Computed values

Formula; Symmetry; System; Theory; Remark; Result; measured
FePdNi; C2/m; -; EAM (force field); doubtful: it relaxed to a cell whose proportions differ from the given one's by over 8%; bulk modulus B0 153 GPa; -
ZnH12TeO9; R3; -; HSE06 hybrid DFT; -; electron effective mass m* 1.67 m_0; -
V8Ru3Pd; P4/mmm; -; r2SCAN meta-GGA; doubtful; volume per atom 13.5 Å3/atom; -
antiperovskite Ca3SnO; Pm-3m; +1.5% uniaxial strain along [111]; r²SCAN-L; -; volume per atom 22.5 Å3/atom; unstrained Ca3SnO (Pm-3m): volume = 22.59 Å³/atom (diffraction)
Co3GaAl2In; C2/m; -4.5% biaxial strain in the (001) plane, other dimensions held; GGA-PBEsol; -; "average nearest-neighbour interatomic distance 2.407 angstrom; shortest Ga–neighbor distance in the first coordination shell 2.407 angstrom; distance from gallium to the furthest atom in its first coordination sphere 2.410 angstrom"; -
As4Te3; R-3m; -; SevenNet-l3i5 (machine-learned potential); -; volume per atom 27.8 Å3/atom; -
C2H6Zn; P21/c; at 8 GPa; r²SCAN+D3(BJ); -; volume per atom 6.8 Å3/atom; -
Ni7AgCuSn3; Imm2; -; HISS; -; calculated band gap 0.00 eV; -
AgInVF6; F-43m; -; LDA+U; -; "DOS within ~0.2 eV of EF 0.893 states/eV per atom; spin polarization near EF 100 %; maximum local spin moment 1.088 Bohr magnetons"; -
MoNi8; I4/mmm; -; EAM (force field); -; "isotropic shear modulus μ (Hill approximation) 69.29 GPa; polycrystalline Young's modulus (Hill) 183.0 GPa; C11 299.5 GPa; C12 63.90 GPa; C13 152.1 GPa; C33 197.7 GPa"; -
NaSbS2; C2/c; -; PBEsol+D3; -; calculated band gap 0.36 eV; band gap = 1.73 eV (monoclinic, powder, 300 K, UV-Vis diffuse reflectance)
CdZnTe2; P-4m2; -; AM05; -; hole effective mass mh* harmonically averaged over directions 0.170 m_0; -